Crystal  Space group  Case  measured  Theory  Volume [Å³ per atom]
cubic ordered AlP$_{0.5}$As$_{0.5}$  #216  -  -  r²SCAN  21.7
trigonal ordered Ga$_{0.75}$Al$_{0.25}$N  #156  +1% biaxial strain in the (10-10) plane  -  PET-OMat-S (machine-learned potential)  11.6
rhombohedral CuZn  #166  +2.25% biaxial strain in the (0001) plane  unstrained CuZn (Pm-3m): volume 12.77 Å³/atom (diffraction)  GGA-PBE  13.4
Pb3ZrTi2O9  P4mm  +0.75% biaxial strain in the (001) plane  -  GGA-PBE  14.2
ZnCuCo4S8  F-43m  -  -  GGA-PBE  15.6
γ-GaSe  R3m  -  GaSe (P63/mmc): volume 24.24 Å³/atom (diffraction)  LDA  23.5
rhombohedral Ga$_{7}$N$_{4}$As$_{3}$  #160  -  -  LDA  15.6
Ti6AlSb  P-6m2  at 7.5 GPa  -  GGA-PBE  16.4
monoclinic Sn$_{2}$Ge$_{2}$SSe$_{3}$  #6  +2.4% biaxial strain in the (001) plane  -  rev-vdW-DF2  25.7
orthorhombic Ti$_{4}$CN$_{3}$  #65  -  -  r²SCAN  9.7
TaWRe2P4  Amm2  -  -  r²SCAN  14.5
orthorhombic SnPbGe$_{2}$  #25  -0.8% biaxial strain in the (100) plane  -  PET-OMAD-S (machine-learned potential)  29.8
orthorhombic AuAg$_{2}$CuIn$_{12}$  #25  -1.6% biaxial strain in the (100) plane  -  r²SCAN  24.1
rhombohedral ordered Mg$_{0.5}$Zn$_{0.5}$O  #166  -3% uniaxial strain along [0001]  -  LDA  9.1
h-MgO  P63/mmc  at 4 GPa  MgO (Fm-3m) at ambient pressure: volume 9.34 Å³/atom (diffraction)  rigid-ion Morse (force field)  11.0
Ruddlesden-Popper Sr$_{2}$TiO$_{4}$  -  at 4 GPa  Sr2TiO4 (I4/mmm) at ambient pressure: volume 13.58 Å³/atom (diffraction)  GGA-PBEsol  13.1